* Ti3Pt4 in I4/mmm, on the lattice of Ti3Cu4: PET-OMat-S (machine-learned potential) (remark: without LO-TO splitting) highest Γ-point phonon frequency 313 cm-1
* GaHg₂CuSe₄ in I4̄, No. 82, under +0.75% shear between [110] and [001]: GGA-PBEsol (remark: without LO-TO splitting) highest Γ-point phonon frequency 238 cm-1
* Hf4AuGeC2 in P-6m2: r²SCAN (remark: doubtful: the average over energy may be far from the value at the Fermi level itself, and can even change the other way) DOS near EF (about ±0.2 eV) 0.429 states/eV per atom
* AgC₂N₃ in Pnma, No. 62, uniaxial [001] strain of -1%: GGA-PBEsol calculated Eg 3.33 eV
* ordered HfTiGe₀.₅Si₀.₅ in P4mm, No. 99: MACE-MPA-0 (machine-learned potential) (remark: without LO-TO splitting) highest Γ-point phonon frequency 312 cm-1
* VW₃C₂Si₂ in P3m1, No. 156: PET-OMat-S (machine-learned potential) formation energy from the elements -0.11 eV atom⁻¹
* GaAuTe₂ in I4̄2d, No. 122: GGA-PBEsol elastic stiffness coefficient c44 27.71 GPa, Poisson's ratio (Voigt–Reuss–Hill average) 0.334, longitudinal sound velocity vl (polycrystalline) 3.350 km s⁻¹, shear sound speed (polycrystalline) 1.673 km s⁻¹, θD^el 180.9 K
* half-Heusler PtYSb, uniaxial [111] strain of -2.25%: r²SCAN mean atomic volume 23.6 A^3/atom; vs experimental value: unstrained PtYSb (F-43m): volume 23.05 Å³/atom (diffraction)
* AuRbSe in Cmcm, No. 63, in the unit cell of CsAuSe: r²SCANh calculated smallest direct gap 2.853 eV
* GaPt₂Hf in P6₃/mmc, No. 194, +1.5% (112̄0) biaxial strain, out-of-plane dimension fixed: r²SCAN minimum optical phonon frequency ω_min at the Γ point (imaginary modes negative) 57.27 cm-1
* FrCsAt2 in P4/mmm, -1.6% biaxial strain in the (001) plane: PET-MAD-S 1.6 (machine-learned potential) energy relative to the unstrained structure 1.591 meV per atom, average in-plane stress (σxx + σyy)/2 (tensile > 0) -0.275 GPa
* GaCd₂Ag in R3m, No. 160, in the unit cell of AgZn₂Ga: r²SCAN+SOC DOS near EF (about ±0.2 eV) 0.244 states/eV per atom, Fermi velocity averaged over the Fermi surface 10.97 10⁵ m/s
* TaP2 in Immm: HSE DOS near EF (about ±0.2 eV) 0.077 states/eV per atom
* Al₂Ni in Fm3̄m, No. 225: PBEsol+DMFT calculated Eg 0.00 eV
* hexagonal diamond Si in P63/mmc, -1% biaxial strain in the (11-20) plane: QSGW calculated Eg 0.79 eV; vs experimental value: unstrained Si (4-layer polytype, P63/mmc): band gap 1.2 eV (optical transmission)
* In₂CuLiTe₄ in I4̄2m, No. 121: B3LYP calculated smallest direct gap 1.324 eV